CrPt3 [P63/mmc], spins up-up-down-down by AM05 → net spin moment 0.0 μB/atom; vs measured: CrPt3 (Pm-3m): net moment = 0.63 μB/atom (from the magnetisation, on an annealed alloy)
Co2HfZr2S8 [C2/m], on the lattice of Mn2HfZr2S8 by HSE06 → net spin moment 0.2 μB/atom
Co8Ag [I4/mmm] by GGA-PBEsol → net spin moment 1.5 μB/atom
MnPtGa2 [P4/mmm] by MS2 (remark: not the ground state) → net spin moment 0.6 μB/atom
NpCl3 [P63/m], +0.5% uniaxial strain along [0001] by MS0 → net spin moment 1.0 μB/atom
Cr4SnS8 [F-43m], spins parallel by HSE06 → net spin moment 0.9 μB/atom
CoFe5 [Amm2], +2.4% uniaxial strain along [100], other dimensions held by r²SCAN → net spin moment 2.4 μB/atom
ReCl6 [P-31m], -1% biaxial strain in the (0001) plane by LDA → net spin moment 0.0 μB/atom